First-principles data

Y6NiI10 [P-1] | r2SCAN+rVV10 | D_calc: 5.02 g/cm3 | signed distance to the hull of all other phases (positive above): -8 meV atom⁻¹ | crystal binding energy relative to isolated atoms: 4.08 eV atom⁻¹
lithium hexafluorotitanate (Li2TiF6) [P-31m] | DFT (r2SCAN) | shear modulus μ: 45.1 GPa | elastic modulus (E): 111 GPa
P-gold(I) bromide | r2SCAN+D4, averaged at 300 K | ⟨mh*⟩: 0.76 m₀
LaB2C2 [P4/mbm] | r2SCAN, quasi-harmonic to first order | αV/3 at room temperature (r2SCAN): 5.2 ×10⁻⁶ K⁻¹ | mean linear CTE (300–1000 K, r2SCAN): 6.5 ×10⁻⁶ K⁻¹ | r2SCAN-calculated mean Grüneisen constant at room temperature: 1.13 | axial thermal expansivity along a at room temperature from r²SCAN: 1.2 ×10⁻⁶ K⁻¹ | axial thermal expansivity along b at room temperature from r²SCAN: 1.2 ×10⁻⁶ K⁻¹ | thermal expansion coefficient along the c axis at room temperature calculated with r2SCAN: 13.0 ×10⁻⁶ K⁻¹
Ba4PtGa2 [R-3m] | DFT (r2SCAN) | D_calc: 4.95 g/cm3 | signed distance to the hull of all other phases (positive above): 7 meV atom⁻¹ | crystal binding energy relative to isolated atoms: 3.37 eV atom⁻¹ | Fermi-level density of states: 0.36 per eV per atom
Na3Al3(BO3)4 [F-43c] | DFT (r2SCAN) | electronic contribution to the dielectric constant: 2.06 | frequency of the lowest-lying optical mode: 56 cm⁻¹ | wavenumber of the highest vibrational mode at the Brillouin zone center with TO–LO splitting: 1396 cm⁻¹ | dielectric factor 1/ε∞ − 1/ε0 in the Fröhlich coupling: 0.234
Ni [Fm-3m], no spin | DFT (r2SCAN) | calculated band gap Eg: 0.00 eV; vs measured: Ni (Fm-3m): band gap 0 eV (a metal, no gap)
Tb3Pd4In [Im-3m] | a learned potential, at 300 K with vibrations, on a structure that the potential relaxed and DFT didn't | vibrationally corrected equilibrium volume at room temperature (machine learning interatomic potential): 20.27 Å³/atom
Ba(SCN)2 [C2/m] | DD-r2SCANH with spin-orbit coupling | calculated band gap Eg: 6.25 eV
gamma-lithium nitride | hybrid DFT (HSE06) | calculated band gap Eg: 4.95 eV; vs measured: Li3N (P6/mmm): band gap 2.2 eV (300 K)
VFe2 [I4/mmm] | DFT (r2SCAN) | transport spin polarisation Pt: 15 % | smallest principal plasma frequency: 4.17 eV | largest plasma energy ħω_p along any direction: 4.78 eV | resistivity–mean free path product: 12.7 10⁻¹⁶ Ω m² | resistivity–mean free path product along the most favorable axis: 12.0 10⁻¹⁶ Ω m² | ρλ along the worst axis: 14.4 10⁻¹⁶ Ω m²
KSnSb [P63mc] | DFT (r2SCAN) | D_calc: 4.21 g/cm3 | signed distance to the hull of all other phases (positive above): -40 meV atom⁻¹ | crystal binding energy relative to isolated atoms: 2.66 eV atom⁻¹
TiWC2 [P63/mmc] | DFT (r2SCAN) | magnetization M: 0.00 μB/atom
Zr2B2C [R-3m] | DFT (PBEsol) | square-wire resistivity ρ (w = 8 nm, T = 300 K): 34.7 μΩ cm
KSbTe2 [R-3m], temperature: 600, bands: hse06, doping: 20 | r2SCAN's bands fitted to HSE06's (with spin-orbit coupling) | bandgap of the input band structure (HSE06 with spin-orbit coupling, negative if the bands overlap): 1.00 eV
Ga2TeSe4 [I4/m] | r2SCAN+rVV10 | static relative permittivity: 18.2
DyCuOTe [P4/nmm] | DFT (r2SCAN) | D_calc: 8.29 g/cm3
Cs4HgC16 [P-3m1] | DFT (PBEsol) | magnetization M: 0.00 μB/atom
rubidium hydroxide (RbOH) [Cmc21] | DFT (r2SCAN) | E_form: -1.41 eV atom⁻¹; vs measured: RbOH (orthorhombic): formation enthalpy -413 kJ/mol, or -1.43 eV/atom (298 K)
MgHfBi [P4/nmm] | linear response in PBEsol | dimensionless e-ph coupling constant: 0.12
ScNi4Tl [F-43m] | DFT (r2SCAN) | mean atomic volume: 13.5 Å³/atom
LuCuS2 [Pnma] | DD-r2SCANH with spin-orbit coupling | calculated band gap Eg: 2.82 eV
LuYSb2 [P4/mmm] | DFT (PBEsol) | electron-phonon resistivity at 300 K: 20.8 μΩ cm
HfTa2Te2 [I4mm] | r2SCAN+rVV10, from the Fermi surface | mean intraband plasma frequency: 2.72 eV